TlInS2 (R-3m) by DFT (r2SCAN) → minimum indium–sulfur bond distance d_min 2.66 Å, minimum thallium–sulfur bond distance d_min 3.21 Å
AuInTe₂ (#121) by r2SCAN and r2SCAN+rVV10 (remark: signs depend on the cell's orientation) → electronic part of the linear electro-optic coefficient r41 3.60 pm/V, electronic part of the linear electro-optic coefficient r63 3.14 pm/V
TlSmTe₂ (#166), for T = 300 K by r2SCAN+rVV10 → phononic part of the thermal conductivity for heat flow along the crystallographic a axis 1.4 W/(m·K), lattice thermal conductivity along the b axis 1.4 W/(m·K), lattice part of the thermal conductivity along c 1.2 W/(m·K)
CuAl₃As₂Se₂ (#115) by DFT (r2SCAN) → Fröhlich polaron binding energy Ep (hole) 20 meV, electron Fröhlich polaron binding energy 17 meV
SrIn₂N₂ (#194), for T = 300 K by DFT (r2SCAN) → phonon thermal conductivity 15 W/(m·K), lattice thermal conductivity κ_pure of isotopically pure material 15 W/(m·K), lattice thermal conductivity at a grain size of 100 nm 8.8 W/(m·K), lattice heat diffusivity 7.3 mm²/s, constant-volume heat capacity 2.03 MJ/(m³ K), heat-capacity-weighted phonon–phonon linewidth in per cent of frequency 1.7
AgAlSiTe₄ (#82), hole-type charge carriers by r2SCAN+SOC → maximum PF/τ at 300 K with a Seebeck coefficient of at least 100 μV/K in magnitude 8.9 ×10¹⁰ W/(m K² s)
MgZnPdO₄ (#74), for T = 300 K by DFT (r2SCAN) → phonon frequency at 50% of cumulative κ_lat (grain size 100 nm) 100 cm^-1, phonon frequency at 90% of cumulative κ_lat (grain size 100 nm) 281 cm^-1
CuGaSiSe₄ (#82) by DFT (r2SCAN) → temperature coefficient of the valence band edge at 300 K (fixed lattice) 0.16 meV/K, zero-point renormalization of the valence band maximum at fixed lattice parameters 32 meV, VB edge energy shift ΔEv at 300 K excluding lattice expansion 64 meV
Sc₃Cu₃GeSi₂ (#189) by DFT (r2SCAN) → plasma frequency ωp 2.2 eV, square root of the mean-square Fermi velocity 0.42 ×10⁶ m/s, ω_log 22 meV, ħω̄_2 27 meV, EPC constant λ × second moment of the phonon energy ⟨ω²⟩ 88 meV², phonon energy at which the cumulative electron-phonon coupling λ(ω) reaches half its total 24 meV
Nb₂Rh₂InSb (#122), conduction-band electrons by HSE06+SOC → peak τ-scaled power factor σS²/τ at 300 K 7.9 ×10¹⁰ W/(m K² s), peak τ-scaled power factor σS²/τ at 600 K 19 ×10¹⁰ W/(m K² s), peak τ-scaled power factor σS²/τ at 900 K 31 ×10¹⁰ W/(m K² s)
Ba(PF₆)F (#2) by DFT (r2SCAN) → formation energy relative to the convex hull 0.0 meV atom⁻¹, cohesive energy Ec 4.63 eV atom⁻¹, density ρ 4.14 g cm⁻³
eta-W₆Co₆C by DFT (r2SCAN) → rms vibrational amplitude of tungsten along a single axis at T = 0 K 0.028 Å, rms vibrational amplitude of cobalt along a single axis at T = 0 K 0.038 Å, rms vibrational amplitude of carbon along a single axis at T = 0 K 0.049 Å
Na₃Co(CO₃)₂Cl (#203) by r2SCAN+U → rms vibrational amplitude of sodium along a single axis at T = 298 K 0.120 Å, rms vibrational amplitude of cobalt along a single axis at T = 298 K 0.087 Å, rms vibrational amplitude of carbon along a single axis at T = 298 K 0.084 Å, rms vibrational amplitude of oxygen along a single axis at T = 298 K 0.105 Å, rms vibrational amplitude of chlorine along a single axis at T = 298 K 0.142 Å
Zn₃GaRhO₆ (#160), for T = 600 K by DFT (r2SCAN) → ω at 50% κph accumulation 90 cm^-1, ω at 90% κph accumulation 203 cm^-1
CaB₁₂H₁₂ (calcium dodecahydro-closo-dodecaborate) (#15) by DFT (r2SCAN) → frequency of the most intense IR-active phonon 2577 cm^-1, IIR of the strongest band 1464 km/mol, total infrared absorption intensity 5723 km/mol, highest LO frequency of the IR-active modes 2650 cm^-1
ordered CdSe₀.₅S₀.₅ (#115) by r2SCAN+SOC → intrinsic electrical conductivity divided by the relaxation time at 900 K 0.0036 ×10¹⁸ per Ω m s
C₄H₆ClCuN₁₀ (#13), conduction-band electrons by r2SCAN+SOC (remark: The undoped crystal's own electrons and holes change the coefficient by 10 μV/K or more up to 10¹⁸ per cm³ at 300 K, up to 10²⁰ at 600 K and up to 10²¹ at 900 K, and the second set's often at heavier doping and lower temperature too. Those values, of which some even have their sign reversed, hang on the gap, and on giving electrons and holes the same relaxation time. r2SCAN usually makes a gap too narrow. HSE06 gives these bands a gap of 1.34 eV; The electrons are so heavy that they may hop rather than move in bands, which the calculation assumes) → S (300 K, doping 1e+18 cm⁻³) -648 μV K⁻¹, S (300 K, doping 1e+19 cm⁻³) -497 μV K⁻¹, S (300 K, doping 1e+20 cm⁻³) -300 μV K⁻¹, S (300 K, doping 1e+21 cm⁻³) -103 μV K⁻¹
CrRhGeO₆ (#102) by r2SCAN+U → vibrational Helmholtz free energy at 50 K 80 meV atom⁻¹, vibrational Helmholtz free energy at 100 K 79 meV atom⁻¹, vibrational Helmholtz free energy at 200 K 74 meV atom⁻¹, vibrational Helmholtz free energy at 298 K 63 meV atom⁻¹, vibrational Helmholtz free energy at 600 K -5 meV atom⁻¹, vibrational Helmholtz free energy at 1000 K -148 meV atom⁻¹
beta-LiErO₂, for T = 600 K by DFT (r2SCAN) → phononic part of the thermal conductivity for heat flow along the crystallographic a axis 2.9 W/(m·K), lattice thermal conductivity along the b axis 3.0 W/(m·K), lattice part of the thermal conductivity along c 2.7 W/(m·K)
Cs2NaAsO4 (P21/m) by DFT (r2SCAN) → ω_max 837 cm^-1, highest zone-center longitudinal optical phonon frequency 836 cm^-1, first moment of the normalized phonon density of states 280 cm^-1, Debye temperature θD from the average phonon frequency 536 K, largest gap in the phonon spectrum 346 cm^-1, ZPE 52.0 meV atom⁻¹
BaMg4Ge3 (P4/mmm), electrons by HSE06+SOC → S (900 K, doping 1e+18 cm⁻³) 31 μV K⁻¹, S (900 K, doping 1e+19 cm⁻³) 27 μV K⁻¹, S (900 K, doping 1e+20 cm⁻³) -7 μV K⁻¹, S (900 K, doping 1e+21 cm⁻³) -57 μV K⁻¹
BaSnTeO₆ (#149) by DFT (r2SCAN) (remark: signs depend on the cell's orientation) → electronic part of the linear electro-optic coefficient r41 0.00 pm/V, electronic part of the linear electro-optic coefficient r22 -0.13 pm/V
hausmannite (trimanganese tetraoxide) by r2SCAN+U (remark: without LO-TO splitting) → ω_max(Γ) 642 cm^-1; vs expt.: highest zone-centre phonon = 660 cm⁻¹ (tetragonal spinel, single crystal, 300 K, Raman scattering)
Cs₂K₂RuO₄ (#12) by DFT (r2SCAN) → rms vibrational amplitude of cesium along a single axis at T = 0 K 0.045 Å, rms vibrational amplitude of potassium along a single axis at T = 0 K 0.062 Å, rms vibrational amplitude of ruthenium along a single axis at T = 0 K 0.038 Å, rms vibrational amplitude of oxygen along a single axis at T = 0 K 0.069 Å